Formula  Space group  Case  Functional  Volume [Å³ per atom]  expt.
BaCa2Zn2CdIn  #160  -  HSE06  30.8  -
Co4Rh5Zn  #123  -  MACE-MPA-0 (machine-learned potential)  13.1  -
Al3BAs4  Cm  -  GFN1-xTB (tight binding)  19.3  -
ZrGeO4  R-3m  -  LAK  10.3  ZrGeO4 (I41/a): volume = 10.41 Å³/atom (diffraction)
CaSrTi2O6  #121  at 4 GPa  PBEsol  11.1  -
YRh2InGe  P4/nmm  -  PBEsol  18.5  -
La7YO12  #6  at 3 GPa  PET-OMAD-S (machine-learned potential)  14.9  -
Ni5MgAs  P4/mmm  -  r2SCAN  12.3  -